DFT results

Calculations on orthorhombic IrMo₂Nb [#40] with PBEsol yield a bulk modulus of 280 GPa.
Calculations on tetragonal ScLaSe₂ [#123] with HISS+SOC yield an electronic density of states near the Fermi level (within about 0.2 eV) of 0.561 states/eV per atom and a ⟨v_F⟩ of 6.736 10⁵ m/s.
Calculations on Ge6SiC [R3m] (+1% uniaxial strain along [0001]) with r²SCAN yield a lowest optical-branch frequency at the BZ center (negative for an imaginary mode) of 60.21 cm⁻¹.
Calculations on orthorhombic Zn₃Te₂Se [#71] with SevenNet-l3i5 (machine-learned potential) yield a formation energy of -0.26 eV per atom.
With PET-OMAD-S+D3(BJ) (machine-learned potential), we obtain for hexagonal Ba₃As₂Sb [#189] a lowest optical-branch frequency at the BZ center (negative for an imaginary mode) of 51.05 cm⁻¹, a direction-averaged lattice contribution to the thermal conductivity at 300 K of 1.458 W/(m K), a 300 K lattice thermal conductivity (LTC) transverse to the c axis of 1.511 W/(m K), a c-axis phonon thermal conductivity κ_ph at T = 300 K of 1.350 W/(m K) and an average κ_L at 300 K (isotopically pure) of 1.460 W/(m K).
Calculations on rhombohedral SbAlF₆ [#148] with vdW-DF2 yield a bulk modulus of 47 GPa.
With HSE06, we obtain for cubic ZnCu₄Er [#216] a calculated E_g of 0.00 eV.
With MACE-MPA-0 (machine-learned potential), we obtain for orthorhombic Sn₂Mn₂InLi [#74] a bulk modulus of 41 GPa.
With rVV10, we obtain for rhombohedral Sn₃TeSe₅ [#146] (with the lattice vectors of Pt₃TeSe₅) (remark: without LO-TO splitting) a highest Γ-point phonon frequency of 217 cm⁻¹.
Calculations on monoclinic YScSe₃ [#11] with HSE06 yield an average distance from the Y site to its 6 nearest neighbors of 2.881 Å.
Calculations on orthorhombic YGe₃ [#63] (+2% [010] uniaxial strain) with r²SCAN yield an atomic volume of 20.9 Å3/atom.
With MACE-MPA-0 (machine-learned potential), we obtain for CuAu-ordered AlGaN₂ [#115] an atomic volume of 11.2 Å3/atom.
Calculations on orthorhombic IrTi [#65] with r²SCAN yield an atomic volume of 14.8 Å3/atom. In the lab, IrTi (P4/mmm) shows a volume of 14.74 Å³/atom (diffraction).
With HSE06, we obtain for cubic InW₃ [#223] a VRH Poisson's ratio of 0.299, a longitudinal sound velocity v_l (polycrystalline) of 5.017 km/s, a transverse elastic wave velocity in the polycrystal of 2.685 km/s and a Debye temperature derived from elastic moduli of 350.4 K.
With GFN1-xTB (tight binding), we obtain for Rh7Sn [Fm-3m] an atomic volume of 14.0 Å3/atom.
With r²SCAN, we obtain for Zn3TeS2 [I212121] a mass per unit volume of 5.300 g cm⁻³, an average nearest-neighbor distance ⟨d_NN⟩ of 2.434 Å, an a-axis length of 4.000 Å, a cell length b of 6.723 Å, a lattice constant c of 18.07 Å and an average distance from the Zn site to the atoms in its nearest-neighbour shell of 2.476 Å.
With r2SCAN+D3(BJ), we obtain for tetragonal Al₄Hg₃InZn₄ [#107] an atomic volume of 18.4 Å3/atom.
Calculations on tetragonal Ga₂AuLa₃ [#123] (-0.75% (001) biaxial strain) with r2SCAN+rVV10 yield an electronic density of states near the Fermi level (within about 0.2 eV) of 0.821 states/eV per atom, an E(ε) − E(0) of 0.170 meV per atom and a half-trace of the in-plane stress tensor (compression negative) of -0.302 GPa.
Calculations on Sr2SnO3Se [Ama2] with HSE06 yield an atomic volume of 20.7 Å3/atom.
With HSE12s, we obtain for HfSeH2 [R3m] an atomic volume of 11.7 Å3/atom.
With HSE06, we obtain for orthorhombic Zn₅S₃SeTe [#44] a calculated E_g^dir of 2.189 eV.
Calculations on tetragonal AuNbTiTa [#99] with PET-OMat-S (machine-learned potential) yield an elastic stiffness constant C44 of 57.10 GPa, a VRH Poisson's ratio of 0.357, a longitudinal sound velocity v_l (polycrystalline) of 4.258 km/s, a transverse elastic wave velocity in the polycrystal of 2.008 km/s and a Debye temperature derived from elastic moduli of 258.1 K.
With LDA, we obtain for hexagonal SrLiAs [#187] a VRH shear modulus G of 31.13 GPa, a Hill-averaged Young's modulus of 75.93 GPa, an elastic stiffness constant C11 of 103.0 GPa, an elastic stiffness constant C12 of 26.70 GPa and an elastic stiffness constant C13 of 12.71 GPa.
Calculations on cubic Zn₃CaSe₄ [#215] with rVV10 (remark: doubtful: it includes the strain energy of another functional's geometry) yield a formation energy of -0.89 eV per atom.
With PBEsol, we obtain for orthorhombic Al₂GaInN₄ [#25] a lowest optical-branch frequency at the BZ center (negative for an imaginary mode) of 118.9 cm⁻¹, an average ε_∞ of 5.724 and a direction-averaged n(0) of 2.393.
With LDA, we obtain for tetragonal Al₃Rh₂Mn [#123] (with the lattice vectors of MnCo₂Al₃) an electronic density of states near the Fermi level (within about 0.2 eV) of 0.487 states/eV per atom, a spin polarisation in the vicinity of the Fermi level of -63.06 % and a max. atomic spin moment m_s of 1.372 μB.
Calculations on rhombohedral BeRbK₃P₂ [#160] with SevenNet-l3i5+D3(BJ) (machine-learned potential) yield a formation energy of -0.39 eV per atom.
Calculations on Hg4MgZnSeTe5 [Cm] with HISS yield a calculated E_g of 0.95 eV.
With HSE06, we obtain for tetragonal Ir₂Zr₂Ca [#139] (-1.5% (001) biaxial strain) an atomic volume of 22.0 Å3/atom.
Calculations on trigonal W₃Ti₂S₄Se₆ [#156] with rVV10 yield an electronic density of states near the Fermi level (within about 0.4 eV) of 0.452 states/eV per atom, a VRH shear modulus G of 27.94 GPa, a Hill-averaged Young's modulus of 69.46 GPa, an elastic stiffness constant C11 of 134.1 GPa, an elastic stiffness constant C12 of 17.91 GPa and an elastic stiffness constant C13 of 22.63 GPa.
Calculations on tetragonal In₂LiNaO₄ [#82] with LDA (remark: doubtful: it includes the strain energy of another functional's geometry) yield an alloy formation enthalpy from the I4̄2d parent compounds NaInO₂ and LiInO₂ of 18.73 meV per atom.
Calculations on Sc3In2AlN6 [P-3m1] with PET-OMAD-S (machine-learned potential) yield a bulk modulus of 196 GPa.